DFT results

Compound	Symmetry	System	Functional	Remark	Result	experimental value
ordered GaTe0.25Se0.5S0.25	P3m1	-	PBEsol+D3	-	mean electron effective mass 0.10 electron masses	-
rhombohedral lanthanum ferrite	R-3c	ferromagnetic configuration	LDA	doubtful: it includes the strain energy of another functional's geometry	formation energy -2.75 eV per atom	LaFeO3 (Pnma): formation enthalpy = -1351 kJ/mol, or -2.801 eV/atom (compiled experimental thermochemistry)
CdZn3O4	R3m	-	MACE-MPA-0+D3(BJ) (machine-learned potential)	without LO-TO splitting	highest zone-center phonon frequency 568 cm⁻¹	-
Cu2ZnZrS4	I-42m	-	PET-OMAD-S (machine-learned potential)	-	formation energy -0.81 eV per atom	-
hexagonal sodium antimonide	-	-	WC	-	mean electron effective mass 0.07 electron masses	-
CaMgNH	C2	-	PET-OMat-S (machine-learned potential)	-	transverse speed of sound in a polycrystal 4.537 km/s; elastic Debye temperature 628.6 K	-
ScInGaN3	P3m1	-	MS2	-	mean electron effective mass 0.13 electron masses	-
Y2O3 (yttrium oxide)	P2_1/m	-	PBE	-	formation energy -3.49 eV per atom	Y2O3 (cubic, Ia-3): formation enthalpy = -1905 kJ/mol (thermochemical tables)
Fe5Co3	Im-3m	+0.8% biaxial strain in the (001) plane	PBEsol	-	computed band gap 0.00 eV	-
In2PAs	P-4m2	-1% biaxial strain in the (100) plane	GFN1-xTB (tight binding)	-	energy relative to the unstrained cell 1.532 meV/atom; mean in-plane stress, positive in tension -0.891 GPa	-
LaNiGa2	Cmmm	(001)-plane biaxial strain: +2.25%	LDA	-	volume 19.1 Å³ per atom	-
ScAlO3 (scandium aluminate)	R3c	under uniaxial strain of +1% in the [1-100] direction	PBE	-	computed band gap 4.67 eV	-